Simulation summary

1. Zr2HfSiO8 (space group Amm2): HSE06 computed smallest direct gap 5.216 eV
2. TaScCl8 (space group P2), ε_biax = +1% in the (001) plane: HSE06 computed smallest direct gap 3.240 eV
3. hcp rhenium (space group P6_3/mmc), external pressure of 10 GPa: optB88-vdW computed band gap 0.00 eV [experiment: Re (P63/mmc) at ambient pressure: band gap = 0 eV (a metal, no gap)]
4. Ti2ZrHfO8 (space group C2/m), ε_biax = +1% in the (100) plane: HSE06 computed band gap 3.57 eV
5. AgCuBr2 (space group R3m), +1.5% uniaxial strain along [0001]: GGA-PBE mean transverse strain -0.639 %
6. Pd3Cu (space group Pmmm): AM05 lowest optical phonon at the zone centre (negative if imaginary) 94.20 cm⁻¹
7. Ca2P (space group R-3m): PBE+D3 volume 33.9 Å³ per atom
8. Ta5NbC6 (space group C2/m), +1.6% uniaxial strain along [100], other dimensions held: GGA-PBEsol computed band gap 0.00 eV
9. Ti3Al5 (space group Pmmm), -1% uniaxial strain along [100]: GGA-PBEsol lattice constant a 3.849 Å, lattice constant b 4.015 Å, lattice constant c 8.082 Å, density 3.703 g/cm³, mean distance to the nearest neighbour 2.736 Å, shortest distance from Al to its first shell of neighbours 2.705 Å
10. RuMn2O4 (space group Cmce): PBE+U net magnetic moment 0.00 μB per atom
11. zinc-blende indium(III) phosphide (space group F-43m), ε_biax = +2% in the (001) plane: GGA-PBE energy relative to the unstrained cell 5.369 meV/atom, mean in-plane stress, positive in tension 1.598 GPa
12. TlSbI4 (space group Cmmm): GGA-PBEsol (remark: without LO-TO splitting) highest zone-center phonon frequency 148 cm⁻¹
13. Cu5Ni5Eu2 (space group Pmmm): PBE+U formation energy -0.10 eV per atom
14. GaAlN2 (space group P3m1): LDA formation energy -1.19 eV per atom
15. W4NbGe3Si7 (space group Cm): GGA-PBEsol density of states within about 0.4 eV of the Fermi level 0.246 states/eV per atom
16. As2P5I3 (space group Cm), external pressure of 6 GPa: PBE+D3(BJ) longest distance from P to its first shell of neighbours 2.456 Å, change in volume -18.73 %
17. Zr2LaKO6 (space group Amm2): LDA mean electron effective mass 0.67 electron masses
18. TaNb3Se8 (space group P2/m), +1.5% biaxial strain in the (100) plane: GFN1-xTB (tight binding) density of states within about 0.4 eV of the Fermi level 1.274 states/eV per atom, energy relative to the unstrained cell 3.545 meV/atom, mean in-plane stress, positive in tension 1.772 GPa
19. BiGaO4 (space group P3_121), ε_biax = +3% in the (0001) plane: HSE06@PBE computed smallest direct gap 2.409 eV
20. magnesia (space group Fm-3m), +3% [111] uniaxial strain: r²SCAN mean electron effective mass 0.35 electron masses
21. Bi2SeTe2 (space group R-3m): LDA computed band gap 0.00 eV [experiment: band gap = 0.29 eV (maximum of Bi2Te3-Bi2Se3 alloy series, near this composition)]
22. BFN (space group P4/mmm): r²SCAN (remark: not the ground state; doubtful: it includes the strain energy of another functional's geometry) formation energy -2.79 eV per atom
23. LiNbO3 (space group R3), R3 order with 71% unlike pairs: GGA-PBEsol volume 12.1 Å³ per atom [experiment: LiNbO3 (R3c): volume = 10.62 Å³/atom (300 K, diffraction)]
24. Ga4In4SSe7 (space group P3m1): revPBE+D3(BJ) hole mass (harmonic mean over directions) 0.441 m_e
25. SnSiGe2 (space group P6_3mc), ε_biax = +0.8% in the (0001) plane: GFN1-xTB (tight binding) volume 26.0 Å³ per atom
26. SnSi3C4 (space group P3m1), +3% biaxial strain in the (0001) plane, other dimensions held: GFN1-xTB (tight binding) computed smallest direct gap 2.638 eV
27. NaO4I (space group I41/a), -2.4% uniaxial strain along [110]: CHGNet 0.3.0 (machine-learned potential) (remark: without LO-TO splitting) highest zone-center phonon frequency 759 cm⁻¹ [experiment: unstrained NaO4I (I41/a): highest zone-centre phonon = 847.3 cm⁻¹ (powder, 293 K, Raman)]
28. Si2GeSn (space group P3m1), +2.25% uniaxial strain along [11-20]: r²SCAN volume 24.6 Å³ per atom
29. Ti2HfN3 (space group I4/mmm), ε_biax = +0.75% in the (001) plane: GGA-PBE lattice constant a 3.114 Å, lattice constant c 13.08 Å, density 8.279 g/cm³, mean distance to the nearest neighbour 2.107 Å, shortest distance from Hf to its first shell of neighbours 2.198 Å, longest distance from Hf to its first shell of neighbours 2.202 Å
30. Sc2Ge2O5 (space group P-3m1): GGA-PBE (remark: doubtful) hole mass (harmonic mean over directions) 1.861 m_e
31. rubidium zinc fluoride (space group Pm-3m), in the unit cell of RbNiF3: HSE06 computed band gap 6.71 eV
32. SnGeSi4 (space group Cm), +0.8% [100] uniaxial strain: GGA-PBEsol volume 24.5 Å³ per atom